(0 1 1)-oriented triclinic Bi3Ni4ScO12 surface (P1, triclinic) by r²SCAN+U+rVV10 (remark: may be polar) -> surface energy per unit area 1.23 J m⁻²
(0 0 1)-oriented monoclinic Pt3Bi4Te2 surface (C2/m, monoclinic) by r²SCAN+D4 -> work function Φ 4.15 eV
orthorhombic La2Pt3Si (Pmc2_1, orthorhombic) by r2SCAN -> crystallographic density D_x 11.56 g/cm3, formation energy ΔE_cp relative to the most competing phases 68 meV/atom, cohesive energy E_c 6.11 eV atom⁻¹, total density of states (TDOS) at E_F 0.45 per eV per atom
Ta3Te2 (I4/mmm) by vdW-DF-cx -> crystallographic density D_x 12.11 g/cm3, formation energy ΔE_cp relative to the most competing phases 1 meV/atom, total density of states (TDOS) at E_F 0.48 per eV per atom
orthorhombic-I hafnium dioxide by r2SCAN -> shear modulus μ 124 GPa, elastic modulus 317 GPa [experiment: HfO2 (P21/c): shear modulus 109.2 GPa (powder, sonic resonance at room temperature); HfO2 (monoclinic, P21/c): Young's modulus 240 GPa (298 K)]
ScSbTe3 (Pnma) by r²SCAN+rVV10 -> shear modulus μ 15 GPa, elastic modulus 37 GPa
rhombohedral Bi2SbTe (R-3m, rhombohedral) by r²SCAN+rVV10 -> magnetic moment per atom 0.00 μB/atom
FeCo3Ni3 (P63/m), (0001) surface by RPBE -> DFT-RPBE adsorption energy E_ads of H -0.41 eV, OH adsorption energy (RPBE) -0.14 eV, difference in adsorption energy (H minus OH) calculated with the RPBE functional -0.27 eV
Fe5IrSi2 (P-4m2) by OFR2 -> magnetic moment per atom 1.22 μB/atom
(01-11)-oriented trigonal Ca7Cu16MnS16 surface (P-3m1, trigonal) by r2SCAN -> surface energy per unit area 0.37 J m⁻²
monoclinic FeSbSe (P2_1/c, monoclinic) by r²SCAN+rVV10 -> magnetic moment per atom 0.00 μB/atom
AgGaO2 (Pna21) by r2SCAN -> shear modulus μ 16 GPa, elastic modulus 45 GPa
monoclinic Sr2Mg(BO3)2 (C2/m, monoclinic) by r2SCAN -> computed smallest direct band-gap energy E_g,dir 5.46 eV [experiment: optical gap 7.21 eV (single crystal, UV cut-off edge in transmission)]
(0 0 1)-oriented orthorhombic La2Cu9In3 surface (Pnnm, orthorhombic) by r2SCAN -> surface energy per unit area 1.14 J m⁻²
(1 2 1)-oriented perovskite holmium chromite surface by r2SCAN -> surface energy per unit area 1.75 J m⁻²
monoclinic SrGeN2 (P2_1/c, monoclinic) by r²SCAN+rVV10 -> crystallographic density D_x 5.20 g/cm3, formation energy ΔE_cp relative to the most competing phases 40 meV/atom, cohesive energy E_c 4.67 eV atom⁻¹
BaGeMoO6 (Fddd), (111) surface by r2SCAN -> surface energy per unit area 0.59 J m⁻²
Hf8O15 (P1), no spin by r2SCAN -> volume per atom 11.9 Å3/atom
rhombohedral LuScN2 (R-3m, rhombohedral) by PBE0 -> heat of formation -1.95 eV atom⁻¹
cubic perovskite caesium calcium bromide (Pm-3m, cubic) by r²SCAN+rVV10 -> shear modulus μ 14 GPa, elastic modulus 35 GPa
orthorhombic Fe4Ag (Fmmm, orthorhombic) by r2SCAN -> volume per atom 13.1 Å3/atom
monoclinic AuO (C2/m, monoclinic) by r2SCAN -> volume per atom 15.9 Å3/atom
(1 1 0)-oriented tetragonal CaGeN surface (P4/nmm, tetragonal) by r2SCAN -> work function Φ 2.89 eV
cubic CsWN2 (Fd-3m, cubic) by r²SCANh -> largest atomic magnetic moment 0.19 Bohr magnetons, J_s 0.07 T